Computed values

## TiTbO3F [C2/m]
HSEsol results
remark: 4f levels left out
calculated direct band gap: 5.46 eV

## lanthanum yttrium oxide (La3YO6) [R-3]
HSE06 results
calculated direct band gap: 5.38 eV

## Li2MgSi [P-43m]
HSE06 results
calculated direct band gap: 0.59 eV

## Ga2GeTe [P-4m2]
HSE06 results
calculated direct band gap: 1.19 eV

## Lu2Sn2O7 [Fd-3m]
r²SCANh results
calculated direct band gap: 4.38 eV
crystallographic density Dx: 8.56 g/cc
E_compound − E_competing phases: -22 meV/atom

## bismuth scandium telluride (BiScTe3) [R3m]
HSE06 results
calculated direct band gap: 1.34 eV

## PbSn4Te5 [I4/mmm]
HSE06 results
calculated direct band gap: 0.35 eV

## lead aluminum oxide (PbAl2O4) [Ama2]
r²SCAN0 results
calculated direct band gap: 6.32 eV
crystallographic density Dx: 5.51 g/cc
E_compound − E_competing phases: 16 meV/atom
measured: PbAl2O4 (P21): density = 5640 kg/m³

## Zn2GeTe4 [I-4]
HSE06 results
calculated direct band gap: 1.22 eV
crystallographic density Dx: 5.56 g/cc
E_compound − E_competing phases: 23 meV/atom

## zinc beryllium sulfide (Zn4BeS5) [I-4m2]
HSE06 results
calculated direct band gap: 3.76 eV

## cesium mercury selenide (Cs2HgSe2) [I4/mmm]
HSEsol results
calculated direct band gap: 2.69 eV
calculated E_gap with SO coupling: 2.54 eV
crystallographic density Dx: 4.48 g/cc
E_compound − E_competing phases: 5 meV/atom
measured: Cs2HgSe2 (Pbam): optical gap = 3.0 eV (at an unstated temperature, by diffuse reflectance, on a powder)

## orthorhombic TiCaO3
r2SCAN results
calculated direct band gap: 2.83 eV
measured: smallest direct gap = 3.5 eV (orthorhombic perovskite, Gamma-Gamma, approximate)

## kesterite ZnCu2GeS4
r²SCANh results
calculated direct band gap: 1.82 eV
calculated E_gap with SO coupling: 1.81 eV
crystallographic density Dx: 4.40 g/cc
E_compound − E_competing phases: -16 meV/atom
measured: band gap = 2.07 eV (300 K, optical transmission), band gap = 2.11 eV (10 K, optical transmission); ZnCu2GeS4 (orthorhombic, Pmn21): density = 4.35 g/cm³

## tetragonal TiZn2O4
r2SCAN results
calculated direct band gap: 2.79 eV
measured: TiZn2O4 (cubic inverse spinel, Fd-3m): optical gap = 3.44 eV (direct Tauc plot, phase assigned within multiphase powder, diffuse reflectance Tauc plot)

## Al2GeTe [I-42d]
HSE06 results
calculated direct band gap: 1.64 eV
calculated E_gap with SO coupling: 1.48 eV
crystallographic density Dx: 3.94 g/cc
E_compound − E_competing phases: -1 meV/atom

## barium plutonium oxide (BaPuO3) [Pnma]
r2SCAN results
calculated direct band gap: 0.78 eV

## InAg2BS4 [I-4]
HSE06 results
calculated direct band gap: 2.39 eV

## HoCrO4 [I41/amd]
HSE06 results
remark: 4f levels left out
calculated direct band gap: 2.34 eV

## thulium silver tungsten oxide (TmAgW2O8) [C2/m]
HSE06 results
remark: 4f levels left out
calculated direct band gap: 4.51 eV

## ZrRhBi [F-43m]
HSE06 results
calculated direct band gap: 1.72 eV

## wurtzite-derived TiZnN2
HSE06 results
calculated direct band gap: 4.05 eV
crystallographic density Dx: 4.89 g/cc
E_compound − E_competing phases: -30 meV/atom

## MnBiS2Cl [Pnma]
HSE06 results
calculated direct band gap: 2.89 eV
calculated E_gap with SO coupling: 2.04 eV

## tetradymite-type Sb2Te2S
r2SCAN results
calculated direct band gap: 0.47 eV

## Li2GeO3 [Cmc21]
HSE06 results
calculated direct band gap: 5.78 eV
crystallographic density Dx: 3.50 g/cc
E_compound − E_competing phases: -37 meV/atom
measured: optical gap = 6.0 eV, density = 3.5 g/cm³ (single crystal, 293 K, ultrasonic velocity)